DFT results

formula & space group & system & measured & functional & average volume per atom [Å³/atom] \\
\hline
monoclinic Nb$_4$Pd & C2/m, no. 12 & - & - & MACE-MPA-0 (machine-learned potential) & 17.6 \\
W2C & R-3m & - & - & PET-OMAD-S (machine-learned potential) & 12.2 \\
orthorhombic AgSn$_2$Te$_3$ & Immm, no. 71 & +3% axial strain in the [010] direction & - & DFT-LDA & 28.1 \\
chalcopyrite copper aluminium disulphide & - & ε$_{biax}$ = -3% in the (110) plane & unstrained CuAlS2 (I-42d): volume 18.57 Å³/atom (diffraction) & r2SCAN meta-GGA & 17.7 \\
tetragonal TiNbAu & P4/nmm, no. 129 & +0.8% axial strain in the [100] direction & - & r2SCAN+rVV10 & 17.1 \\
hexagonal Hf$_4$N$_2$AsSb & P$\bar{6}$m2, no. 187 & - & - & r2SCAN meta-GGA & 16.0 \\
trigonal K$_4$Se$_3$S & P3m1, no. 156 & - & - & r2SCAN+D3(BJ) & 31.9 \\
monoclinic Ti$_2$V$_3$C$_4$ & C2/m, no. 12 & pressure: 12 GPa & - & GGA-PBEsol & 9.6 \\
orthorhombic TaB (tantalum monoboride) & Cmcm, no. 63 & - & volume 11.21 Å³/atom (diffraction) & HSE06 hybrid DFT & 11.2 \\
cubic Ba$_2$AlNbO$_6$ (barium aluminum niobate) & Fm$\bar{3}$m, no. 225 & +2.4% axial strain in the [111] direction & - & r2SCAN meta-GGA & 12.9 \\
monoclinic Sb$_4$S$_5$ & P2$_1$, no. 4 & pressure: 2 GPa & - & rVV10 & 26.6 \\
SnWMoS6 & Cm & - & - & SCAN+rVV10 & 19.7 \\